Computed values

crystal, symmetry, system, expt., theory, mean atomic volume [Å3/atom]
InGaAlSb3, Cm, started as Cm (form 2), -, DFT (PBEsol), 30.7
RhCo4Ni, Cm, +1% biaxial strain parallel to (001), -, PET-OMat-S (machine-learned potential), 11.6
ScNbO4, Cmmm, -, -, SevenNet-0 (machine-learned potential), 12.3
HfZr2O6, C2, -, -, PET-OMat-S (machine-learned potential), 25.3
Li2TaNbO6, R3, +2% biaxial strain parallel to (0001), -, DFT (PBE), 11.2
Sn3Ge5, P3m1, -0.5% biaxial strain parallel to (0001), -, DFT (PBEsol), 26.9
Co3Ni3Cd2C2, P4mm, -, -, DFT (LDA), 10.6
RbAgI2, P-3m1, at 1 GPa, -, WC, 34.7
hexagonal WN, P-6m2, +1% biaxial strain parallel to (0001), unstrained WN (P-6m2): volume = 10.23 Å³/atom (diffraction), DFT (PBEsol), 10.2
Ba5Fe2SbO10, I4/mmm, -, -, PBE+U, 16.8
NbN, P63mc, -, NbN (Fm-3m): volume = 10.57 Å³/atom (diffraction), DFT (PBE), 13.1
CaLa2Sc, P-3m1, -, -, PET-OMAD-S (machine-learned potential), 33.0